crystal; symmetry; case; theory; atomic volume [Å³ per atom]; experimental value
LaSc3O6; No. 148; -; DFT-LDA; 13.4; -
ordered CaSe0.25Te0.75; No. 65; -; DFT (PBEsol); 29.7; -
NbBSe; R-3m; +0.75% uniaxial strain along [1-100]; r2SCAN+D3(BJ); 15.0; -
CaZn2La; No. 225; -; PET-OMAD-S (machine-learned potential); 24.3; -
Be3ZnSe4; Amm2; -; PET-OMat-S (machine-learned potential); 18.9; -
ordered Hf0.5Zr0.25Ti0.25SSe; No. 12; -; r2SCAN+D3(BJ); 23.1; -
chalcopyrite BeSiN2; -; -; DFT-LDA; 8.1; BeSiN2 (Pna21): volume = 8.36 Å³/atom (diffraction)
TaMoCo4; No. 216; -; SevenNet-l3i5 (machine-learned potential); 12.4; -
Pt2CuGa; Fmmm; -; vdW-DF3-opt2; 14.0; -
moganite (SiO2); C2/c; +3% biaxial strain in the (100) plane; PBEsol+D3(BJ); 11.9; unstrained SiO2 (C2/c): volume = 12.67 Å³/atom (298 K, diffraction)
ordered Hf0.5Ti0.5Te2; No. 10; -; HSE06+D3(BJ); 26.2; -
ordered Zr2BSn0.5Ge0.5; No. 187; -; HSE06 hybrid DFT; 18.4; -